DFT results

InGa2Al2PAs4 (space group Cm)
functional: PBEsol+D3(BJ)
reciprocal of the direction-averaged inverse hole effective mass: 0.126 m₀

tetragonal bismuth(III) oxyiodide, Ge_Bi defect, 1 out of 8
functional: DFT-LDA
total magnetization of the cell: 1 μB
largest single-site spin moment (m_max): 0.379 μB

Au2Cu (space group P-3m1), (0001) facet, 13.2 Å thick
functional: EAM (force field)
E_surf: 1.0 J/m²

corundum divanadium trioxide (space group R-3c), (0001) facet, 4.7 Å thick
functional: optB88-vdW
remark: doubtful: it includes the strain energy of another functional's geometry
E_surf: 2.0 J/m²

CoCu4 (space group C2/m), (100) facet, 11.0 Å thick
functional: WC
density of states within about 0.2 eV of the Fermi energy: 0.823 states/eV per atom
spin polarization near EF: -58.59 %
largest single-site spin moment (m_max): 1.589 μB

KNa2Cl3 (space group Immm), (010) facet, 11.8 Å thick
functional: r2SCAN+D3(BJ)
CBM depth below vacuum: 0.9 eV

Hf2ZrTiN4 (space group P-1), S substituting for N (next to 3 Hf, 1 Ti and 2 Zr), 1 in 16
functional: GGA-PBEsol
ΔE_sub: 2.6 eV

hcp palladium, (0001) facet, 11.4 Å thick
functional: GGA-PBE
E_surf: 1.2 J/m²
lab value: Pd (fcc, Fm-3m): mean surface energy = 2.1 J/m²

SnGeSi (space group P3m1), In_Ge defect (next to 1 Ge and 3 Sn), 1 out of 8
functional: r2SCAN meta-GGA
density of states within about 0.4 eV of the Fermi energy: 0.101 states/eV per atom

barium zirconium oxide (space group R-3m), -2% biaxial strain in the (111) plane
functional: HSE06@PBE
computed largest eigenvalue gap in the neighborhood of the Fermi level: 4.883 eV
computed HOMO-LUMO energy gap ΔEHL: 4.883 eV
lab value: BaZrO3 (Pm-3m): optical gap = 4.76 eV (assuming an indirect gap, at an unstated temperature, from a Tauc plot of transmission, on a single crystal)

Ga4Se3S (space group P3m1)
functional: PBE+D3(BJ)
unit-cell edge length a: 3.736 angstrom
cell length c: 31.57 angstrom

copper zinc tin sulphide (space group I-4), H_i^0 defect, 32 atoms/cell
functional: DFT-LDA
computed HOMO-LUMO energy gap ΔEHL: 0.000 eV

zinc-blende InSb (space group F-43m), (110) surface, 9.2 Å film
functional: MS2
remark: doubtful: it includes the strain energy of another functional's geometry
E_surf: 0.5 J/m²

Bi3SbSeTe5 (space group Cm), (010) facet, 8.6 Å thick
functional: GGA-PBEsol
CBM depth below vacuum: 4.2 eV

ordered AlTe0.5Se0.5 (space group P-6m2)
functional: PBE+D3(BJ)
reciprocal of the direction-averaged inverse hole effective mass: 0.330 m₀
Hill-averaged shear modulus GH: 17.04 GPa
Young's modulus (Voigt–Reuss–Hill average): 42.53 GPa
elastic stiffness coefficient c11: 80.41 GPa
elastic stiffness coefficient c12: 21.08 GPa
elastic stiffness coefficient c13: 9.69 GPa

CsCl-type CaCd, (110) facet, 16.0 Å thick
functional: GGA-PBEsol
remark: doubtful
density of states within about 0.2 eV of the Fermi energy: 0.680 states/eV per atom

fcc hafnium metal, (110) facet, 4.7 Å thick
functional: optB86b-vdW
electron work function: 3.7 eV
lab value: Hf (P63/mmc): work function = 3.9 eV (commercially pure, 0.2-3% Zr)

cubic double perovskite Ba2CaOsO6, Cs_Ba defect, 1 out of 8
functional: GGA-PBEsol
remark: not the ground state
total magnetization of the cell: 5.247 μB
largest single-site spin moment (m_max): 0.816 μB

GaS (space group R-3m), sheet, 1 layer
functional: HSE06@PBE
computed Eg^dir: 3.535 eV
lab value: GaS (3-layer polytype, R-3m): band gap = 2.55 eV (film, room-temperature photoluminescence)

TiAlO3 (space group R-3), Pb_Ti defect, 1 out of 8
functional: r2SCAN meta-GGA
density of states within about 0.4 eV of the Fermi energy: 0.192 states/eV per atom
spin polarization near EF: 97.56 %
total magnetization of the cell: 6 μB
largest single-site spin moment (m_max): 0.635 μB

CoAl5 (space group P2/m)
functional: PET-OMat-S (machine-learned potential)
volume: 15 Å³/atom

rutile-type ruthenia
functional: GGA-PBEsol
volume: 10 Å³/atom
lab value: volume = 10.45 Å³/atom (diffraction)

BiSb3SeTe5 (space group Cm), I_Se defect, 1 out of 4
functional: r2SCAN+D3(BJ)
ΔE_sub: 0.7 eV

arsenopyrite (iron arsenide sulfide), (010) facet, 14.0 Å thick
functional: HSE06 hybrid DFT
remark: doubtful: the step to a band edge, which was taken from another method's bands, may not hold here
computed Eg^dir: 1.061 eV
lab value: bulk FeAsS (P21/c): band gap = 0.78 eV

Zr3GeO8 (space group P2/m)
functional: GGA-PBEsol
effective mass of electrons: 0.57 m₀

Sc4AlInN6 (space group Cm)
functional: vdW-DF-cx
effective mass of electrons: 0.40 m₀

TiW4 (space group C2/m), (100) facet, 12.8 Å thick
functional: PW91
electron work function: 4.0 eV

NbWSi4 (space group C2/m), (100) facet, 16.0 Å thick
functional: r2SCAN meta-GGA
remark: doubtful: it includes the strain energy of another functional's geometry
E_surf: 2.2 J/m²

LiCdO2 (space group R-3m), (11-20) facet, 6.4 Å thick
functional: vdW-DF-C09
density of states within about 0.2 eV of the Fermi energy: 0.784 states/eV per atom

InGa2Al3AsP5 (space group Cm)
functional: GGA-PBEsol
incompressibility: 80 GPa

ordered PbS0.5Se0.5 (space group R-3m), (11-20) facet, 8.6 Å thick
functional: DFT-LDA
E_vac − E_VBM: 5.0 eV

BaNi2As2 (space group C2/m), (110) facet, 11.8 Å thick
functional: GGA-PBEsol
density of states within about 0.2 eV of the Fermi energy: 0.607 states/eV per atom